GaNiTi (P6̄2m, hexagonal)
functional: PBEsol
volume: 13.4 Å^3/atom
lab value: volume 14.08 Å³/atom (diffraction)

Si2I (R-3m)
functional: rev-vdW-DF2
volume: 26.9 Å^3/atom

La₂AsTe (P4/mmm, tetragonal)
functional: PBEsol
volume: 30.6 Å^3/atom

Nb₂TaSi₂C₅ (P3m1, trigonal)
functional: PBEsol
volume: 12.5 Å^3/atom